First-principles data

Crystal & Symmetry & System & Method & Remark & Result & lab value \\
\hline
MnAlO$_3$ & P$\bar{1}$ & +1.2% biaxial strain parallel to (001) & MACE-MPA-0 (machine-learned potential) & - & V/N 10.0 Å³/atom & - \\
TiWO5 & Pmc21 & - & HSEsol & - & computed energy band gap 3.57 eV & - \\
ZrCoH$_3$ & Cmcm & spin-unpolarized & vdW-DF-C09 & - & average DOS within approximately ±0.2 eV of the Fermi level 0.507 states/eV per atom; ΔE vs. the FM-initialized calculation 0.01 meV per Co atom & - \\
RuGe & F$\bar{4}$3m & - & GW (G₀W₀@PBE) & - & computed energy band gap 0.42 eV & RuGe (B20 cubic, P213): band gap = 0.15 eV (ceramic, electrical resistivity) \\
KLaTi$_2$O$_6$ & P4/mmm & (001) biaxial strain, ε$_∥$ = +2.4%, ε$_⊥$ = 0 & PBEsol & - & computed E$_g$^dir 1.937 eV & - \\
ordered Ta$_{0.25}$Nb$_{0.75}$Co$_2$ & P3m1 & FM & LDA & doubtful & net spin moment 0.00 μB per atom & - \\
BiNbS2Se2 & - & sheet & HSE06@PBE & doubtful: the step to a band edge, which was taken from another method's bands, may not hold here & computed E$_g$^dir 0.770 eV & - \\
WMo$_2$S$_6$ & P3m1 & - & GFN1-xTB (tight binding) & doubtful: it relaxed to a cell whose proportions differ from the given one's by over 8% & computed energy band gap 0.83 eV & - \\
ferroelectric LiNbO3 & R3c & -3% uniaxial strain along [1-100], other dimensions held & r2SCAN & - & frequency of the lowest Γ-point optical mode (negative values denote imaginary frequencies) 162.1 cm-1; ⟨ε$_∞$⟩ 4.954; long-wavelength index of refraction (isotropic average) 2.226 & unstrained LiNbO3 (R3c): electronic permittivity = 4.5 (single crystal, at 1060 nm, square of refractive index at 1.06 um), refractive index = 2.2 (at 1060 nm, 298 K) \\
CrSb & Cmcm & - & PET-OMat-S (machine-learned potential) & - & E$_f$ 0.11 eV per atom & CrSb (P63/mmc): formation enthalpy = -5.999 kJ/mol, or -0.03109 eV/atom (powder, 298 K, high-temperature direct synthesis calorimetry) \\
CdIn$_2$Se$_2$Te$_2$ & C2 & - & PBE & - & V/N 33.9 Å³/atom & - \\
Cs$_2$AgSbI$_6$ & P4/mmm & - & PBE & without LO-TO splitting & highest Γ-point phonon frequency 114 cm-1 & - \\
ordered In$_{0.5}$Al$_{0.5}$P$_{0.5}$Sb$_{0.5}$ & Pm & - & HSE06@PBE & - & computed energy band gap 0.83 eV & - \\
Ca$_2$NH & P$\bar{3}$m1 & uniaxially strained by -2% along [0001] & GW (G₀W₀@PBE) & doubtful: the result may have an error that comes from the set-up or the analysis & computed energy band gap 2.10 eV & - \\
PF$_4$I & P4/nmm & - & PBE & - & length of lattice vector a 6.767 Å; unit-cell edge length c 5.859 Å; density ρ 2.895 g cm⁻³; average nearest-neighbor distance 1.841 Å & - \\
ordered In$_{0.5}$Ga$_{0.5}$Sb & P3m1 & - & rSCAN & doubtful: it includes the strain energy of another functional's geometry & E$_f$ -0.21 eV per atom & - \\